First-principles data

DFT-r2SCAN run on rutile HfO2 (P42/mnm), temperature: 300 finished: lattice thermal conductivity κ_L in the c direction at 300 K from the phonon BTE with the r2SCAN functional = 34.50 W/(m K); vs measured: HfO2 (phase not stated): thermal conductivity 1.7 W/(m K) (298 K, typical insulator ceramic, specific gravity 9.0)
r2SCAN+rVV10 run on CdIn6As4Se4 (F-43m), temperature: 300 finished: lattice thermal conductivity κ_L in the c direction at 300 K from the phonon BTE with the r2SCAN functional = 5.31 W/(m K)
r2SCAN+rVV10 run on YZr2Ni3InBi2 (Imm2), temperature: 300 finished: lattice thermal conductivity κ_L in the c direction at 300 K from the phonon BTE with the r2SCAN functional = 7.55 W/(m K)
DFT-r2SCAN run on orthorhombic zinc germanium nitride (Pna2_1), temperature: 300, grain: 2 finished: lattice thermal conductivity κ_L in the c direction at 300 K from the phonon BTE with the r2SCAN functional = 67.74 W/(m K)
DFT-r2SCAN run on PtSbAs (P2_13), temperature: 300 finished: lattice thermal conductivity κ_L in the c direction at 300 K from the phonon BTE with the r2SCAN functional = 18.06 W/(m K)
DFT-r2SCAN run on CdAl4P4S (I-4), temperature: 300 finished: lattice thermal conductivity κ_L in the c direction at 300 K from the phonon BTE with the r2SCAN functional = 12.08 W/(m K)
DFT-r2SCAN run on MgZnS2 (I-42d), temperature: 300 finished: lattice thermal conductivity κ_L in the c direction at 300 K from the phonon BTE with the r2SCAN functional = 15.42 W/(m K)
r2SCAN+rVV10 run on SnGeS2 (P2_1/c), temperature: 300 finished: lattice thermal conductivity κ_L in the c direction at 300 K from the phonon BTE with the r2SCAN functional = 2.46 W/(m K)
DFT-r2SCAN run on Ag2Ga2TeS3 (C2) finished: lattice thermal conductivity κ_L in the c direction at 300 K from the phonon BTE with the r2SCAN functional = 0.72 W/(m K)
r2SCAN+rVV10 run on Cd8SbAsP2I4 (P1), temperature: 300 finished: lattice thermal conductivity κ_L in the c direction at 300 K from the phonon BTE with the r2SCAN functional = 0.44 W/(m K)
DFT-r2SCAN run on PtAsP (P2_13), temperature: 300 finished: lattice thermal conductivity κ_L in the c direction at 300 K from the phonon BTE with the r2SCAN functional = 45.23 W/(m K)
r2SCAN+rVV10 run on Cs2TlAsTe3 (P2_13), temperature: 300 finished: lattice thermal conductivity κ_L in the c direction at 300 K from the phonon BTE with the r2SCAN functional = 0.21 W/(m K)
DFT-r2SCAN run on zinc-blende MgSe (F-43m), temperature: 300 finished: lattice thermal conductivity κ_L in the c direction at 300 K from the phonon BTE with the r2SCAN functional = 26.83 W/(m K), relative increase in r²SCAN κ_lat at T = 300 K on removing phonon-isotope scattering = 11.0 %
r2SCAN+rVV10 run on GaAl2Sb3 (I-4m2), temperature: 300 finished: lattice thermal conductivity κ_L in the c direction at 300 K from the phonon BTE with the r2SCAN functional = 31.46 W/(m K)
DFT-r2SCAN run on AgScTe2 (R3m), temperature: 300 finished: lattice thermal conductivity κ_L in the c direction at 300 K from the phonon BTE with the r2SCAN functional = 1.00 W/(m K)
DFT-r2SCAN run on GaSiP2ON5 (P1), temperature: 300 finished: lattice thermal conductivity κ_L in the c direction at 300 K from the phonon BTE with the r2SCAN functional = 45.62 W/(m K)
DFT-r2SCAN run on CsLaSiO4 (P2_12_12_1), temperature: 300 finished: lattice thermal conductivity κ_L in the c direction at 300 K from the phonon BTE with the r2SCAN functional = 0.78 W/(m K)
r2SCAN+rVV10 run on ScSbTe3 (R3m), temperature: 300 finished: lattice thermal conductivity κ_L in the c direction at 300 K from the phonon BTE with the r2SCAN functional = 1.12 W/(m K)
r2SCAN+rVV10 run on Cu2ZnGeTe4 (Pc), temperature: 300 finished: lattice thermal conductivity κ_L in the c direction at 300 K from the phonon BTE with the r2SCAN functional = 8.23 W/(m K); vs measured: Cu2ZnGeTe4 (I-4): thermal conductivity 3.8 W/(m K) (295 K, less the electrons' part, lattice part)
r2SCAN+rVV10 run on BaCu2SiTe4 (Cc), temperature: 300 finished: lattice thermal conductivity κ_L in the c direction at 300 K from the phonon BTE with the r2SCAN functional = 0.90 W/(m K)
r2SCAN+rVV10 run on ZnBe3Se4 (P-4m2), temperature: 300 finished: lattice thermal conductivity κ_L in the c direction at 300 K from the phonon BTE with the r2SCAN functional = 17.08 W/(m K)
DFT-r2SCAN run on zinc-blende germanium carbide (F-43m), temperature: 300 finished: lattice thermal conductivity κ_L in the c direction at 300 K from the phonon BTE with the r2SCAN functional = 286.77 W/(m K), relative increase in r²SCAN κ_lat at T = 300 K on removing phonon-isotope scattering = 308.8 %
DFT-r2SCAN run on yttrium molybdate (Y2Mo3O12) (P-1), temperature: 300 finished: lattice thermal conductivity κ_L in the c direction at 300 K from the phonon BTE with the r2SCAN functional = 1.70 W/(m K)
DFT-r2SCAN run on platinum disulfide (PtS2) (Fd-3m), temperature: 300 finished: lattice thermal conductivity κ_L in the c direction at 300 K from the phonon BTE with the r2SCAN functional = 41.52 W/(m K), relative increase in r²SCAN κ_lat at T = 300 K on removing phonon-isotope scattering = 2.0 %; vs measured: PtS2 (P-3m1): thermal conductivity 85.6 W/(m K) (film, 4 nm, in the basal plane, 295 K, optothermal Raman)
DFT-r2SCAN run on Cs2NaLiHfO4 (P-1), temperature: 300 finished: lattice thermal conductivity κ_L in the c direction at 300 K from the phonon BTE with the r2SCAN functional = 0.69 W/(m K)
DFT-r2SCAN run on RbSnBi (C222_1), temperature: 300 finished: lattice thermal conductivity κ_L in the c direction at 300 K from the phonon BTE with the r2SCAN functional = 0.26 W/(m K)
DFT-r2SCAN run on Au3ScO6 (P-1), temperature: 300 finished: lattice thermal conductivity κ_L in the c direction at 300 K from the phonon BTE with the r2SCAN functional = 10.56 W/(m K)
DFT-r2SCAN run on BeCP2 (I-42d), temperature: 300 finished: lattice thermal conductivity κ_L in the c direction at 300 K from the phonon BTE with the r2SCAN functional = 145.71 W/(m K)
DFT-r2SCAN run on scandium tellurate (Sc2TeO6) (P4_2/mnm), temperature: 300 finished: lattice thermal conductivity κ_L in the c direction at 300 K from the phonon BTE with the r2SCAN functional = 19.06 W/(m K)
DFT-r2SCAN run on Ag2ZnPtO4 (P2/m), temperature: 300, grain: 50 finished: lattice thermal conductivity κ_L in the c direction at 300 K from the phonon BTE with the r2SCAN functional = 16.06 W/(m K), fraction of bulk lattice thermal conductivity retained at a grain size of 50 nm at 300 K (r2SCAN) = 49 %
DFT-r2SCAN run on ZnGa2GeN4 (I-42m), temperature: 300 finished: lattice thermal conductivity κ_L in the c direction at 300 K from the phonon BTE with the r2SCAN functional = 91.88 W/(m K)
r2SCAN+rVV10 run on WS2 (P63/mmc), temperature: 300 finished: lattice thermal conductivity κ_L in the c direction at 300 K from the phonon BTE with the r2SCAN functional = 3.87 W/(m K); vs measured: thermal conductivity 2.9 W/(m K) (along c, 295 K, frequency-domain thermoreflectance)